SrAl2O4 (space group Fd-3m, no. 227) / MACE-MPA-0 (machine-learned potential) / V/N: 11.9 Å3/atom; vs experimental value: SrAl2O4 (P21): volume 13.71 Å³/atom (diffraction)
CoNi2Si6 (space group P-3m1) / PET-OMat-S (machine-learned potential) / formation energy from the elements: -0.41 eV per atom
ordered Ge0.2Si0.8C (space group Imm2, no. 44) / DD-r²SCANH / computed electronic band gap: 2.52 eV
rock-salt InN, +1.5% uniaxial strain along [110] / PBEsol (remark: without LO-TO splitting) / maximum zone-center phonon frequency (no LO-TO splitting): 298 cm⁻¹; vs experimental value: InN (F-43m): highest zone-centre phonon 457 cm⁻¹ (film, Raman scattering)
PbSi3Ge4 (space group R3m), -2.25% biaxial strain in the (0001) plane / rev-vdW-DF2 / V/N: 23.9 Å3/atom
sphalerite ZnTe, -1% biaxial strain in the (001) plane / HSE06 / computed minimum direct energy gap: 2.269 eV; vs experimental value: unstrained ZnTe (cubic, F-43m): band gap 2.26 eV (300 K)
MgTi2C (space group R3m, no. 160) / vdW-DF2 / N(E) within ~0.2 eV of E_F: 0.747 states/eV per atom / average band velocity magnitude at E_F: 2.622 10⁵ m/s
Ga5AlAs6 (space group P31m, no. 157) / PBEsol (remark: without LO-TO splitting) / maximum zone-center phonon frequency (no LO-TO splitting): 346 cm⁻¹
MgCd2S3 (space group I-4m2), +0.5% uniaxial strain along [001] / HSE06 / computed electronic band gap: 2.76 eV
In6NP4As (space group R3, no. 146), -2% biaxial strain in the (0001) plane / SevenNet-l3i5+D3(BJ) (machine-learned potential) (remark: without LO-TO splitting) / maximum zone-center phonon frequency (no LO-TO splitting): 388 cm⁻¹
Si3C (space group Pmn21, no. 31), -1% biaxial strain in the (100) plane / MS-B86bl / V/N: 14.7 Å3/atom
Sr3VBiO8 (space group R3m, no. 160) / PBEsol / lowest zone-center optical phonon frequency (negative if imaginary): -175.2 cm⁻¹ / orientationally averaged electronic relative permittivity ε_r,∞: 4.247 / isotropically averaged refractive index n(λ → ∞): 2.061
A15 Cr3Ir / r²SCAN+SOC / N(E) within ~0.2 eV of E_F: 1.348 states/eV per atom
In5AlSb3As3 (space group P3m1) / HSE06 / V/N: 30.7 Å3/atom
TaZrCrMo3 (space group R3m, no. 160) / HSE06 / computed electronic band gap: 0.00 eV
NH4At (space group Imm2, no. 44), -2% biaxial strain in the (001) plane / N12 / V/N: 17.9 Å3/atom